First-principles data

orthorhombic Cs2HgClBr3 (space group Immm), (100) surface plane, 8.2 Å film
functional: HSE06 hybrid DFT
E_vac − E_CBM: 3.45 eV

monoclinic manganese metagermanate, (001) surface plane, 10.3 Å film
functional: PBEsol+DMFT
remark: not the ground state
largest paramagnetic-state d-shell local moment at long times: 4.878 Bohr magnetons
largest instantaneous d-shell magnetic moment: 4.891 Bohr magnetons

orthorhombic ScAgHfS4 (space group Imma)
functional: PET-OMat-S (machine-learned potential)
formation energy per atom: -1.41 eV atom⁻¹

tetragonal IrCoNi2Al4 (space group I4mm), (100) surface plane, 10.0 Å film
functional: vdW-DF-cx
vacuum work function: 4.77 eV

triclinic Pb2Sn3HgS6 (space group P1), neutral tin-site vacancy (VSn) (site 1 of 3), 36-atom cell, from the pure elements
functional: PET-OMAD-S (machine-learned potential)
ΔEf: 0.67 eV

orthorhombic GaAl4AsSb4 (space group Imm2), (100) surface plane, 8.6 Å film
functional: r2SCAN+rVV10
surface energy σ: 0.75 J/m²

orthorhombic YMnAlS4 (space group Imma)
functional: EV93
remark: not the ground state
maximum local spin moment: 4.368 Bohr magnetons

orthorhombic PtPdSi2 (space group Pmc2_1), germanium dopant on a silicon site (GeSi) (next to 2 Pd, 4 Pt and 2 Si), 25% Ge
functional: SCAN
N(E) within ~0.4 eV of EF: 0.242 states/eV per atom

tetragonal Sr3PbTe4 (space group P4/mmm)
functional: DFT-LDA
remark: doubtful
mh* (harmonic average over directions): 0.396 m₀

monoclinic SnGe5Se3Te2S (space group Cm)
functional: optB86b-vdW
remark: doubtful: it includes the strain energy of another functional's geometry
ΔE_mix vs. Cm SnGe5Se3Te3 and Cm SnGe5Se3S3: 7.766 meV atom⁻¹

Sr4Mg5La (space group P4/mmm), (110) surface, 11.5 Å film
functional: r2SCAN meta-GGA
vacuum work function: 2.81 eV

rutile VO2 (space group P42/mnm), S substituting for O, 1 in 16
functional: r2SCAN+D3(BJ)
N(E) within ~0.4 eV of EF: 0.237 states/eV per atom
spin polarisation near the Fermi level: 98.48 %
cell spin magnetic moment: 8 Bohr magnetons
maximum local spin moment: 1.122 Bohr magnetons

trigonal NaFeAlH6 (space group P312), neutral sodium-site vacancy (VNa), 72-atom cell
functional: r2SCAN meta-GGA
mean radial displacement of the defect's first coordination shell (positive outward): 0.002 Å
largest host-atom relaxation distance: 0.100 Å

orthorhombic tungsten diphosphide (space group Cmc2_1), (100) surface plane, 6.3 Å film
functional: rev-vdW-DF2
N(E) within ~0.2 eV of EF: 0.633 states/eV per atom

MnIn2SnO6 (space group R-3), neutral In vacancy, 30-atom cell, from the pure elements
functional: r2SCAN+rVV10
remark: not the ground state; doubtful: it includes the strain energy of another functional's geometry
ΔEf: 3.98 eV

RbTlI2 (space group R3m), (11-20) surface, 9.8 Å film
functional: r2SCAN+SOC
remark: doubtful: it includes the strain energy of another functional's geometry
surface energy σ: 0.14 J/m²

NbGeC2 (space group P3m1)
functional: r2SCAN meta-GGA
N(E) within ~0.4 eV of EF: 0.305 states/eV per atom

cubic Y3Ni6Al2 (space group Im-3m), hafnium dopant on an yttrium site (HfY), 1 in 12
functional: GAM
N(E) within ~0.4 eV of EF: 0.656 states/eV per atom

orthorhombic ordered Mg0.5Zn0.5O (space group Pmc2_1), (010) surface plane, 5.6 Å film
functional: HSE06@PBE
theoretical smallest valence-to-conduction band gap at the same k-point: 3.802 eV
expt.: Mg0.5Zn0.5O (alloy, P63mc): band gap = 4.5 eV (film)

Lu3InS2O4 (space group P1)
functional: GGA-PBEsol
formation energy per atom: -2.52 eV atom⁻¹

In6GaSn2 (space group C2/m)
functional: r2SCAN meta-GGA
mean atomic volume: 25.7 Å^3/atom

tetragonal MgAu6 (space group P4/mmm)
functional: r2SCAN meta-GGA
a-axis lattice constant: 4.016 Å
c-axis lattice parameter: 8.134 Å

LaYAgCu (space group P4mm), (110) surface, 10.0 Å film
functional: HSE06 hybrid DFT
vacuum work function: 2.96 eV

monoclinic Cs2TaBr2I4 (space group C2/m), (110) surface plane, 6.4 Å film
functional: GGA-PBEsol
surface energy σ: 0.06 J/m²